Calculated properties

## orthorhombic perovskite sodium trifluoromanganate
r2SCAN0 results
a-axis lattice constant: 5.712 Å
b lattice parameter: 7.914 Å
lattice parameter c: 5.468 Å
measured: a = 5.747, b = 8.004, c = 5.548 Å (diffraction, on the paper's own axes)

## rhombohedral tetraboron carbide (R-3m, No. 166)
BEEF-vdW results
a-axis lattice constant: 5.647 Å
lattice parameter c: 12.114 Å
measured: a = 5.6, c = 12.12 Å

## Pb2NbO2(SeO3)2Cl (P21), on the r2SCAN structure
PBE0 results
calculated smallest direct gap: 4.50 eV

## Mn5Si3-type Zr5Si3 (P63/mcm)
BEEF-vdW results
a-axis lattice constant: 7.995 Å
lattice parameter c: 5.572 Å
measured: a = 7.885 Å (hexagonal)

## Li2B4O7 (LB4) (I41cd, No. 110)
LDA results
remark: of the electrons alone, at long wavelengths
index of refraction: 1.64
n_max − n_min: 0.0594
measured: refractive index = 1.5422 (at 1100 nm, along c, 293 K), size of the birefringence = 0.055 (at 1014 nm)

## Ca5(BO3)3F (Cm)
AM05 results
calculated smallest direct gap: 4.40 eV

## La-Ni compound LaNi (Cmcm, No. 63)
rVV10 results
volume: 23.5 A^3/atom

## ulexite (NaCaB5O6(OH)6·5H2O)
PBE+D3 results
volume: 8.4 A^3/atom
measured: volume = 8.61 Å³/atom (diffraction)